| compound | symmetry | case | experimental value | method | result |
|---|---|---|---|---|---|
| calcite (calcium carbonate) | - | - | - | r2SCAN meta-GGA | magnetic moment per atom 0.0 μB/atom |
| O<sub>4</sub>SnTi | Cmmm, #65 | - | - | G0W0 from r2SCAN | computed QP gap at the G0W0 level 3.70 eV |
| Al<sub>20</sub>Mg<sub>2</sub>Sc | Cmmm, #65 | H<sub>i</sub> | - | r2SCAN meta-GGA | H binding energy (one added atom) 0.06 eV; lattice volume expansion due to a single hydrogen interstitial -0.8 Å3; change in the cell's net magnetic moment due to a single hydrogen interstitial 0.00 μB |
| HfO<sub>2</sub> with a vacant four-coordinated site next to scandium and yttrium under Δμ(O) = −4.15 eV conditions | - | - | - | VASP (PBEsol, Makov-Payne) | thermal ionization energy of the first trapped electron 1.20 eV; relaxation energy of the first added electron 1.00 eV |
| AgNb<sub>2</sub>NiSe<sub>6</sub> | R3m, #160 | - | - | r2SCAN+rVV10 | average volume per atom 20 Å³/atom |
| aluminium vanadate (AlVO<sub>4</sub>) | Cmcm, #63 | - | - | G0W0 from r2SCAN, before the exciton | computed fundamental gap from G0W0 without electron–hole interaction 5.53 eV |
| InNi<sub>6</sub>Po<sub>2</sub> | I4mm, #107 | - | - | r2SCAN meta-GGA | average volume per atom 16 Å³/atom |
| Na<sub>2</sub>NiO<sub>2</sub> | Cmc2<sub>1</sub>, #36 | - | - | r2SCAN meta-GGA | theoretical density 3.90 g/cm³; energy above the convex hull of competing phases -54 meV per atom; cohesive energy (E<sub>coh</sub>) 3.88 eV/atom |
| Ac<sub>3</sub>AgMg<sub>3</sub>Ni<sub>2</sub> | P-62m, #189 | - | - | r2SCAN meta-GGA | computed band gap 0.0 eV |
| CsCl-type AlIr | - | - | formation enthalpy -185 kJ/mol (give or take 0.018, by direct synthesis calorimetry) | GGA-PBE | E<sub>f</sub> -0.9 eV/atom |
| AcNiAl | P-62m | (11-21) surface, no spin | - | r2SCAN meta-GGA | surface energy 1.0 J/m² |
| magnesium thioaluminate (MgAl<sub>2</sub>S<sub>4</sub>) | R-3m, #166 | - | MgAl2S4 (Pnma): optical gap 4.33 eV (at 13 K, by optical absorption, on a single crystal) | r2SCAN meta-GGA | computed band gap 2.5 eV |
| ilmenite-type MgSnO3 | R-3 | - | MgSnO3 (phase not stated): optical gap 3.38 eV (film, direct allowed, spray-deposited from 1:1 Mg:Sn solution, annealed at 500 C, Tauc plot) | HSE06 hybrid DFT | computed band gap 4.5 eV |
| BeCd<sub>4</sub>Te<sub>5</sub> | Imm2, #44 | - | - | r2SCAN meta-GGA | theoretical density 5.62 g/cm³; energy above the convex hull of competing phases 28 meV per atom; cohesive energy (E<sub>coh</sub>) 2.46 eV/atom |
| WSiO5 | P4/n | - | - | HSE06 hybrid DFT | computed smallest direct gap 4.97 eV |
| Ta3Ge4Si2 | C222 | - | - | r2SCAN meta-GGA | magnetic moment per atom 0.0 μB/atom |
| CrO<sub>5</sub>V | Cm, #8 | - | - | r2SCAN meta-GGA | magnetic moment per atom 0.0 μB/atom |
| BaPt | P63/mmc | - | - | GGA-PBE | theoretical density 8.89 g/cm³; energy above the convex hull of competing phases -58 meV per atom; cohesive energy (E<sub>coh</sub>) 4.51 eV/atom; density of states at the Fermi level 0.25 per eV per atom |
| Si: the Si(001) surface with 1 Br, 1 Cl, 1 Si and 1 H added, structure 8ba0b3 | - | - | - | Our DFT code (PBEsol) | energy difference ΔE with respect to the starting configuration 0.30 eV |
| 5 um of 2H-AlGaN<sub>2</sub> at a doping level of 2.3E16/cm3 | - | - | - | Band-to-band tunnelling model with HSE06 gap and PBE momentum matrix elements | decimal logarithm of the current density due to tunnelling at breakdown -13.6 A/cm² |
| strained In<sub>4</sub>As<sub>3</sub>P with ε = +0.4% | - | - | - | HSE with spin-orbit coupling, exact exchange interpolated by composition | energy of the lowest X or L valley above the Γ valley 1.09 eV |
| AuYbZn(210) slab | Pnma, #62 | - | - | RPBE | E<sub>ad</sub> of H using RPBE -0.04 eV |
| L12 Pd<sub>3</sub>Ti | Pm-3m, #221 | - | volume 13.94 Å³/atom (diffraction) | r2SCAN meta-GGA | average volume per atom 15 Å³/atom |
| Be<sub>2</sub>LaPt<sub>3</sub> | P6/mmm, #191 | - | - | GGA-PBE | theoretical density 12.96 g/cm³; energy above the convex hull of competing phases -77 meV per atom; cohesive energy (E<sub>coh</sub>) 5.67 eV/atom; density of states at the Fermi level 0.34 per eV per atom |